Calculated properties

Calculations on tetragonal AsMnRb [No. 129] with LDA (remark: doubtful: this method may have relaxed the cell to another structure than the given one) yield a volume of 27.9 Å3/atom. Experimentally, it has a volume of 26.02 Å³/atom (diffraction).
Calculations on monoclinic ZnTa₂O₆ (zinc tantalate) [No. 5] ((001) biaxial strain, ε = -2.4%) with PET-MAD-S 1.6 (machine-learned potential) yield a volume of 12.1 Å3/atom. In the lab, unstrained ZnTa2O6 (Pbcn) shows a volume of 11.32 Å³/atom (diffraction).
Calculations on cubic C₆CoCs₂N₆Na [No. 225] with AK13 yield a calculated E_gap of 4.56 eV.
With PET-MAD-S 1.6 (machine-learned potential), we obtain for hexagonal Ga₆IrSeTe [No. 190] a volume of 19.8 Å3/atom.
With MACE-MPA-0 (machine-learned potential), we obtain for rhombohedral Co₂Ni₃Pt [No. 166] a bulk modulus of 213 GPa.
With SevenNet-0 (machine-learned potential), we obtain for cubic perovskite caesium calcium hydride an enthalpy of formation of -0.42 eV per atom.
Calculations on TaNi [Pm-3m] (on the lattice of TaCu) with HISS yield a magnetic moment per atom of 0.49 μ_B/atom.
Calculations on orthorhombic Hg₂MgSe₄Zn [No. 40] with HSE06 yield a calculated E_gap of 1.24 eV.
With r2SCAN, we obtain for orthorhombic NbO₆Rb₂Ta [No. 44] a volume of 13.5 Å3/atom.
With WC, we obtain for tetragonal CuAlS₂ (copper aluminium disulphide) [No. 84] (remark: doubtful: it relaxed to a cell whose proportions differ from the given one's by over 8%) a volume of 21.4 Å3/atom. In experiments on CuAlS2 (I-42d), the volume is 18.57 Å³/atom (diffraction).
Calculations on SrO [P63/mmc] with PBEsol (remark: doubtful) yield a ν_H of 0.347 and a polycrystalline P-wave velocity of 5.063 km/s. As measured, SrO (Fm-3m) has a longitudinal speed of sound of 5.761 km/s (240 K, Hill average of single-crystal elastic constants). As measured, SrO (cubic, Fm-3m) has a Poisson's ratio of 0.21 (293 K, polycrystal average from single-crystal data).
Calculations on orthorhombic AgC₄N₃ (silver(I) tricyanomethanide) [No. 46] with r2SCAN+D3(BJ) yield an optical absorption threshold at 10 per micron of 3.914 eV, a 589 nm reflectivity of 11.67 %, a n(589 nm) of 2.038, an Im(ñ) at 589 nm of 0.000, a n(193 nm) of 1.144 and an Im(ñ) at 193 nm of 0.663.
With MACE-MPA-0 (machine-learned potential), we obtain for tetragonal O₆ScTaZr [No. 102] ([001], [110] shear strain component = +2.25%) an E(ε) − E(0) of 1.716 meV/atom and a shear stress σ_s of 1.947 GPa.
Calculations on SnSi3S8 [C2] with r2SCAN yield a conduction-band effective mass of 0.60 m0.
With PBE0, we obtain for monoclinic HfO₈Ti₃ [No. 8] ((100) biaxial strain, ε = +1%) a calculated E_gap of 4.39 eV.
With PBEsol+D3(BJ), we obtain for triclinic AgBrCl₃Ga [No. 1] a conduction-band effective mass of 0.45 m0.